DFT results

| formula | symmetry | system | functional | remark | result | lab value |
|---|---|---|---|---|---|---|
| LuY3H6 | F-43m | - | r²SCAN | - | calculated Eg 0.00 eV | - |
| Gd2CuS4 | C2/m | - | PBE | - | total magnetic moment per atom 0.00 μB per atom | - |
| Cr2FO3 | Amm2, #38 | - | r²SCAN+U | - | total magnetic moment per atom 0.83 μB per atom | - |
| ClLaS | Pnma, #62 | - | HSE06 | - | calculated Eg 3.85 eV | - |
| potassium arsenide (KAs) | P212121, #19 | - | r²SCAN+rVV10 | - | average volume per atom 30.5 Å3/atom | volume = 34.11 Å³/atom (diffraction) |
| strontium rhodium fluoride (SrRhF6) | R-3m, #166 | - | r²SCAN | the magnetic order is undecided | maximum on-site magnetic moment 0.58 Bohr magnetons; saturation magnetic polarisation Js 0.11 T; energy gain of the FM state over the most stable alternative spin configuration 0.0 meV per magnetic atom | - |
| lithium nickel oxide (LiNiO2) | C2/m, #12 | element: Li | r²SCAN+U | - | energy above the convex hull with all lithium removed 133 meV per atom | - |
| α-MnNaO2 | - | - | r²SCAN+U | - | E_form -2.05 eV/atom | - |
| Nb3MoBe2B2 | Pmm2 | - | r²SCAN | - | total magnetic moment per atom 0.00 μB per atom | - |
| CsTaCl6 | C2/c | - | HSEsol | - | calculated minimum vertical gap between the valence and conduction bands 4.08 eV; calculated Eg^SOC 3.99 eV; density ρ 3.69 g/cm3; energy relative to competing phases -79 meV per atom | - |
| O6SnTe2 | P-3, #147 | - | PBE | - | density ρ 4.28 g/cm3; cohesive energy of the solid 4.08 eV/atom | - |
| FrFe2F7 | P4/mmm | - | r²SCAN+U | - | total magnetic moment per atom 0.00 μB per atom | - |